DFT results

We ran SOGGA on AgCuCdGeSe2S2 (No. 5) and found that its E_f is -0.31 eV atom⁻¹.
When Bi2Sb4O8Se (No. 2) is calculated with HSE, the crystal density is 5.593 g/cc, the avg. NN distance rNN is 2.039 Å, the a-axis length is 6.837 Å, the unit cell dimension b is 7.339 Å, the lattice parameter c is 8.053 Å and the ⟨d⟩ from the Se site to its 12 NNs is 3.473 Å.
We ran LAK on CdSnSeO6 (No. 149) and found that its effective mass of electrons is 0.27 m_e.
When Rb2NaLiS2 (P-4m2) is calculated with GGA-PBEsol, the E_f is -1.14 eV atom⁻¹.
We ran r²SCAN on Cr4Al (C2/m) and found that its calculated bandgap energy is 0.00 eV.
When MgCdZn2Te4 (No. 38) is calculated with GGA-PBEsol (remark: doubtful), the mean electronic dielectric constant ε∞ is 7.458, the directionally averaged lattice thermal conductivity κL at 300 K is 2.537 W/(m K), the mean κ_lat of the monoisotopic crystal at T = 300 K is 2.567 W/(m K) and the n_avg (long-wavelength limit, mean over directions) is 2.731.
When Ti2Ag3 (No. 12) is calculated with r²SCAN, the E_f is 0.08 eV atom⁻¹.
We ran DFT-LDA on KLiCdS2 (No. 119) and found that its calculated direct band gap is 1.889 eV.
When Ag3Pt5 (Amm2) is calculated with GGA-PBEsol, the E_f is 0.07 eV atom⁻¹.
When Ni6GeSi2 (No. 189) is calculated with GGA-PBEsol, the electronic density of states near the Fermi level (within about 0.2 eV) is 0.372 states/eV per atom, the G_VRH is 73.89 GPa, the VRH Young's modulus is 198.2 GPa, the second-order elastic constant C11 is 342.1 GPa, the second-order elastic constant C12 is 172.2 GPa and the second-order elastic constant C13 is 180.4 GPa.
We ran MACE-MPA-0 (machine-learned potential) on BaPtGe3 (No. 42) and found that its mean atomic volume is 22.2 Å^3/atom. In experiments on BaPtGe3 (I4mm), the volume is 21.31 Å³/atom (293 K, diffraction).
When Ba2Pt3Ga (No. 25) is calculated with HSE, the B0 is 67 GPa.
When ScTiZn (No. 129) is calculated with GGA-PBEsol, the second-order elastic constant C33 is 123.0 GPa, the second-order elastic constant C44 is 75.16 GPa, the unscreened plasma energy averaged over polarisation directions is 2.881 eV, the intraband plasma frequency ωp (E ∥ ab) is 3.259 eV, the intraband plasma frequency ωp (E ∥ c) is 1.911 eV and the ρ0λ averaged over transport directions is 15.46 10⁻¹⁶ Ω m².
When Rh6GaSn (No. 65) is calculated with r²SCAN, the crystal density is 11.57 g/cc, the avg. NN distance rNN is 2.702 Å, the a-axis length is 5.550 Å, the unit cell dimension b is 7.481 Å, the lattice parameter c is 5.569 Å and the mean nearest-neighbour (NN) distance of tin for a coordination number of 12 is 2.750 Å.
We ran r²SCAN on Cu2NiSnO4 (No. 10) (remark: without LO-TO splitting) and found that its maximum zone-center phonon frequency (no LO-TO splitting) is 694 cm⁻¹.
We ran SevenNet-l3i5 (machine-learned potential) on InGaSbAs (No. 6) and found that its E_f is -0.19 eV atom⁻¹.
We ran r²SCAN on Pt3Au6ZnHg2 (No. 35) ((100) plane strained biaxially by -2%) and found that its longest center-to-vertex distance in the Hg coordination polyhedron is 3.007 Å and its out-of-plane strain normal to (100) is 3.109 %.
We ran r²SCAN on LiTiTe2 (P-3m1) (on the lattice of LiScTe2) and found that its avg. NN distance rNN is 2.926 Å and its ⟨d⟩ from the Ti site to its 6 NNs is 2.885 Å.
When WPd3 (No. 194) is calculated with HSE, the B0 is 244 GPa.
When ordered Hg0.125Zn0.875S (No. 156) is calculated with r²SCAN, the lowest q = 0 optical phonon frequency ν_opt (minus sign if imaginary) is 22.51 cm⁻¹, the directionally averaged lattice thermal conductivity κL at 300 K is 4.638 W/(m K), the κL (⊥ c, 300 K) is 6.043 W/(m K) and the mean κ_lat of the monoisotopic crystal at T = 300 K is 4.893 W/(m K).
When CuCNTe (No. 186) is calculated with GGA-PBEsol (remark: doubtful), the lowest q = 0 optical phonon frequency ν_opt (minus sign if imaginary) is 18.18 cm⁻¹, the directionally averaged lattice thermal conductivity κL at 300 K is 4.899 W/(m K), the κL (⊥ c, 300 K) is 4.115 W/(m K), the lattice thermal conductivity parallel to c (300 K) is 6.468 W/(m K) and the mean κ_lat of the monoisotopic crystal at T = 300 K is 4.943 W/(m K).
When TiRu2RhAl2 (No. 65) ([010] axis strained uniaxially by -1.2%) is calculated with r²SCAN, the a-axis length is 4.290 Å, the unit cell dimension b is 12.45 Å, the lattice parameter c is 3.049 Å, the crystal density is 8.297 g/cc, the avg. NN distance rNN is 2.572 Å and the distance from ruthenium to the closest atom in its first coordination shell is 2.568 Å.
We ran GGA-PBEsol on Ti2ZrC3 (No. 71) and found that its dimensionless electron–phonon coupling λel-ph is 0.213 and its conduction-electron mean free path at 300 K is 17.54 nm.
We ran rVV10 on Nb4Te5S3 (Cm) and found that its E_f is -0.65 eV atom⁻¹.
We ran r²SCAN on LuScB2O6 (No. 148) ([0001] axis strained uniaxially by +1%) and found that its strain energy is 0.466 meV/atom and its uniaxial stress σ (positive in tension) is 1.407 GPa.
When Ru2Ni (No. 139) is calculated with SOGGA, the E_f is 0.13 eV atom⁻¹.
We ran GGA-PBEsol on cubic BaNbO3 and found that its mean atomic volume is 13.5 Å^3/atom. Measurements on BaNbO3 (Pm-3m) find a volume of 13.18 Å³/atom (diffraction).
We ran GGA-PBEsol on Ga2SiTe (No. 122) ([001] axis strained uniaxially by +1%) and found that its strain energy is 0.507 meV/atom and its uniaxial stress σ (positive in tension) is 0.644 GPa.
When GaAl2P2As (No. 119) (biaxially strained by +4.5% in the (001) plane, cell otherwise fixed) is calculated with mBEEF, the strain energy is 48.61 meV/atom and the mean in-plane stress (negative in compression) is 7.200 GPa.
We ran r²SCAN on ZrPd2Ga (No. 225) and found that its lowest q = 0 optical phonon frequency ν_opt (minus sign if imaginary) is 72.77 cm⁻¹.
We ran r²SCAN on AlPOSe3 (No. 1) and found that its static dielectric constant ε0 is 7.0.
When Ca2CoO3 (No. 164) is calculated with r2SCAN+rVV10, the net spin moment is 0.50 Bohr magnetons per atom.